Formula & Space group & Case & Theory & Remark & Calculated bandgap [eV] & lab value \\
\hline
beta-quartz SiO$_2$ & - & -2.4% [0001] uniaxial strain & PBEsol & - & 5.57 & unstrained SiO2 (phase not stated): band gap = 9.0 eV (300 K) \\
SnFe$_5$ & P$\bar{3}$m1 & -4.5% equibiaxial strain in (0001) & HSE06 & - & 0.00 & - \\
Sc$_4$C$_3$ & I$\bar{4}$3d & +1.5% equibiaxial strain in (001) & M06-HF & - & 5.21 & - \\
RbKHgSb & P63mc & - & HSE06 & - & 0.00 & - \\
ordered BeZn$_{0.5}$Cd$_{2.5}$S$_4$ & C2 & with the lattice vectors of Be$_2$Mg$_5$ZnS$_8$ & PBEsol & - & 1.91 & - \\
Cd$_3$Sn$_3$Se$_5$Te & P3m1 & - & M06-SX & - & 0.16 & - \\
bcc In & - & - & HSE03 & - & 0.00 & In (I4/mmm): band gap = 0 eV (a metal, no gap) \\
Ga2AlB2P5 & R3m & +1% uniaxial strain along [0001] & HSE06 & - & 1.44 & - \\
ScVSb & I4/mmm & - & HSE06 & - & 0.00 & - \\
RbAs4N3O6 & P6/mmm & on the lattice of KAs4N3O6 & HSE06+D3(BJ) & - & 4.21 & - \\
AuIn$_5$Sb$_6$ & C222 & with the lattice vectors of In$_5$GaSb$_6$ & PBEsol & - & 0.00 & - \\
Co$_6$Hf$_2$B & Fm$\bar{3}$m & - & PBEsol+DMFT & - & 0.00 & - \\
InCaBr$_3$ & R3m & with the lattice vectors of CaInCl$_3$ & GW (G0W0 from r²SCAN) & - & 5.30 & - \\
NbTaO & P4mm & - & vdW-DF3-opt1 & - & 0.00 & - \\
Bi$_2$Te$_3$ & C2 & - & HSE12 & - & 0.97 & Bi2Te3 (tellurobismuthite, R-3m): band gap = 0.15 eV \\
Hg$_3$Be$_3$SeTe$_5$ & P3m1 & - & HSEsol & - & 0.31 & - \\
C6H8O4 & P1 & +1.2% biaxial strain in the (010) plane & vdW-DF-cx & - & 3.18 & - \\
TeSe$_3$O & P1 & under an applied pressure of 2 GPa & RS-DDH & - & 1.23 & - \\
Au7Cu2 & P-31m & - & HSE06 & - & 0.00 & - \\
NbCsRb$_2$O$_4$ & Ama2 & - & HSE06 & - & 4.64 & - \\
Hf2Zr2NbS10 & P3m1 & +1% biaxial strain in the (0001) plane & r²SCAN+D3(BJ) & - & 0.00 & - \\
LaKP & Imm2 & under an applied pressure of 6 GPa & r2SCAN & - & 0.00 & - \\
InAlPBi & P3m1 & - & AM05 & - & 0.00 & - \\
trigonal ReW$_{3}$Se$_{7}$Te & P3m1 & - & HSE06+D3(BJ) & - & 0.00 & - \\
NbGaCN & P$\bar{6}$m2 & with the lattice vectors of ScNbCN & vdW-DF3-opt2 & - & 0.00 & - \\
ordered Cd$_{0.5}$Zn$_{0.5}$S$_{0.5}$Se$_{0.5}$ & Pmm2 & - & PBEsol & - & 0.89 & Cd0.5Zn0.5S0.5Se0.5 (wurtzite, P63mc): band gap = 2.43 eV (film, 300 K, optical transmission) \\
BaCoO2H & P4/mmm & - & PBEsol & - & 0.00 & - \\
SrBi2S4 & Cmcm & - & HSE06 & - & 1.60 & - \\
PdMoTiTa & P4mm & strained +1.5% in shear between [100] and [001] & r2SCAN & - & 0.00 & - \\
AuCdF$_5$ & P$\bar{1}$ & -1.5% equibiaxial strain in (001) & CAM-B3LYP & - & 7.52 & - \\
ordered Mg$_{0.2}$Cd$_{0.4}$Hg$_{0.4}$S & C2/m & - & r2SCAN & - & 0.00 & - \\
Ge$_4$Sn$_2$Te$_3$Se$_3$ & C2/m & - & Hartree-Fock & doubtful & 4.38 & - \\